Calculated properties

Crystal	Symmetry	Case	experiment	Theory	Remark	Magnetic moment per atom [μ_B/atom]
rhombohedral MnPt3O8	R-3m	-	-	r2SCAN+rVV10	-	0.2
tetragonal CrCo4Ga3	P4/mmm	at a pressure of 12 GPa	CoCr0.25Ga0.75 (alloy) at ambient pressure: saturation moment per atom = 0.35 μB (0 K, quenched, bulk magnetic measurements)	PBEsol	-	0.4
cubic Laves phase uranium dialuminide	-	uniaxially strained by +0.8% along [001]	-	r2SCAN+SOC	-	0.9
orthorhombic W2VSnS8	Imm2	(010) in-plane biaxial strain of -1.5%	-	HSE06+D3(BJ)	doubtful: the cells may be in different spin or electronic states, so their differences needn't come from the stated change	0.1
monoclinic MnSbS2Br	C2/m	-3% (001) biaxial strain, out-of-plane dimension fixed	-	PBEsol	-	1.0
inverse Heusler Fe2CoSi	F-43m	-	saturation moment per atom = 1.248 μB (inverse Heusler Xa (Hg2CuTi type))	SCAN	-	1.3
tetragonal CrPd2Ag	P4/mmm	-	-	rVV10	-	0.9
monoclinic VSSe	Cm	FM state	-	vdW-DF2	-	0.3
cubic ReNiSn	P-43m	-	-	MS0	-	0.1
orthorhombic Ti4Mn3Ru	Pmmm	-2.4% (001) biaxial strain, out-of-plane dimension fixed	-	PBEsol	-	0.0
tetragonal FePd2Zn	I4/mmm	spiral magnetic structure, 90° turn angle	-	PBEsol	-	0.0
URhIn	P-62m	+0.5% biaxial strain in the (0001) plane	-	PBEsol+SOC	-	0.5
tetragonal FePt2Ga	I4/mmm	uniaxially strained by +2% along [001]	-	r2SCAN	-	0.9
cubic CoPt3	Pm-3m	(110) in-plane biaxial strain of +1%	unstrained Co0.25Pt0.75 (Pm-3m): saturation moment per atom = 0.7 μB	vdW-DF-cx	-	0.7
monoclinic Fe3Mn2Pt4Ag3	P2/m	-	-	PBEsol	-	0.9
cubic Rh4Co4Hg4Al3Ga	P-43m	-	-	PBEsol	-	0.0
rhombohedral Ag3Mn3VTe8	R-3m	-	-	HSE06	-	0.9
trigonal BaIrPtO6	P312	(0001) in-plane biaxial strain of -0.5%	-	HSE06	-	0.3
Mn2CoPd3	Cmmm	on the lattice of Mn2CoNi3	-	PBEsol	-	1.1
tetragonal VCuCd2	P4/mmm	-	-	LDA	not the ground state	0.4
tetragonal MnAl3	P4_2/mnm	(001) in-plane biaxial strain of +1.6%	-	PBEsol	-	0.2
trigonal Ba3Ta2CrO9	P-3m1	-	-	PBEsol	-	0.1
orthorhombic MnNi5	Cmmm	-	-	LDA	-	0.9
corundum-type V2O3	R-3c	at 3 GPa	-	SCAN+rVV10	-	0.8